When ordered MgBr1.5I0.5 (#156) (at 3 gigapascals) is calculated with DFT (LDA), the theoretical direct band gap is 2.942 eV.

Experimentally, Al2O3 (R-3c) has a band gap of 9.0 eV. We ran GW (G0W0@PBE) on Al2O3 (aluminum oxide) (#148) and found that its theoretical direct band gap is 8.611 eV.

When GaAl2Sb3 (P3m1) (+2.4% biaxial strain in the (10-10) plane, other dimensions held) is calculated with GW (G0W0@PBE), the theoretical direct band gap is 0.726 eV.

We ran HSE06@PBE on Sn3Si3N8 (C2) and found that its theoretical direct band gap is 2.763 eV.

We ran DFT-PBEsol on ordered Sc0.5In0.5N (#166) (under biaxial strain of +1.2% in the (0001) plane) and found that its theoretical direct band gap is 2.329 eV.

When ordered Al0.25In0.75As (#215) (+1.5% shear deformation between [110] and [001]) is calculated with hybrid DFT (HSE06) (remark: doubtful: the step to a band edge, which was taken from another method's bands, may not hold here), the theoretical direct band gap is 0.775 eV.

We ran HSEsol on a freestanding sheet of SnSSe and found that its theoretical direct band gap is 1.279 eV.

When a freestanding sheet of PbZnSe2 (lead zinc selenide) (biaxial in-plane strain ε = +1.5%) is calculated with PBE0@PBE, the theoretical direct band gap is 2.381 eV.

When InGaS2 (P63mc) is calculated with HSEsol, the theoretical direct band gap is 1.807 eV.

We ran HSE06@PBE on KGaSe2 (potassium gallium selenide) (#122) (under biaxial strain of +2.4% in the (001) plane) and found that its theoretical direct band gap is 2.385 eV.

As measured, AlAs (F-43m) has a smallest direct gap of 3.1 eV (300 K, at Gamma). When AlAs (aluminum arsenide) is calculated with RPBE, the theoretical direct band gap is 1.897 eV.

When ordered Ge0.5Si0.5O2 (#82) (under biaxial strain of +1.5% in the (110) plane) is calculated with DFT (LDA), the theoretical direct band gap is 4.296 eV.

In experiments on PbSnO3 (Fd-3m), the band gap is 2.8 eV (powder, UV-vis diffuse reflectance). We ran DFT (LDA) on cubic perovskite PbSnO3 (#221) (optimization started from an orthorhombic Pmmm cell) and found that its theoretical direct band gap is 2.974 eV.

We ran hybrid DFT (HSE06) on Sc3Al2InN6 (scandium aluminum indium nitride) (#25) and found that its theoretical direct band gap is 2.159 eV.

We ran hybrid DFT (HSE06) on a freestanding sheet of ZrTe2I2 and found that its theoretical direct band gap is 1.778 eV.

As measured, Si (Fd-3m) has a smallest direct gap of 3.3 eV (298 K). When diamond cubic Si (Fd-3m) is calculated with DFT (LDA), the theoretical direct band gap is 2.529 eV.

When Au4OS (#215) is calculated with DFT (r2SCAN), the theoretical direct band gap is 1.361 eV.

When BiAsSe2Te (#160) is calculated with GLLB-SC, the theoretical direct band gap is 0.849 eV.

Experiment gives BP (F-43m) a smallest direct gap of 4.25 eV (film, photo- and electroreflectance). When wurtzite BP is calculated with DFT (LDA), the theoretical direct band gap is 2.728 eV.

When Pb2ZrTiO6 (lead zirconium titanium oxide) (#99) (under biaxial strain of +1% in the (001) plane) is calculated with DFT (LDA), the theoretical direct band gap is 1.800 eV.

In the lab, HfO2 (monoclinic, P21/c) shows a smallest direct gap of 5.61 eV (powder, 300 K, diffuse reflectance). When anatase HfO2 (I41/amd) is calculated with WC, the theoretical direct band gap is 4.570 eV.

When MgSiN2 (Pna21) is measured, the smallest direct gap is 6.35 eV (film, optical transmittance). When chalcopyrite MgSiN2 (under biaxial strain of -1.2% in the (001) plane) is calculated with DFT-PBEsol, the theoretical direct band gap is 3.599 eV.

We ran LAK on PbZrO3 (lead zirconium oxide) (#38) and found that its theoretical direct band gap is 3.546 eV.

In the lab, Ta2O5 (Amm2) shows a band gap of 4.0 eV (powder, diffuse reflectance). When Ta2O5 (Pmmn) is calculated with DFT-PBEsol, the theoretical direct band gap is 2.715 eV.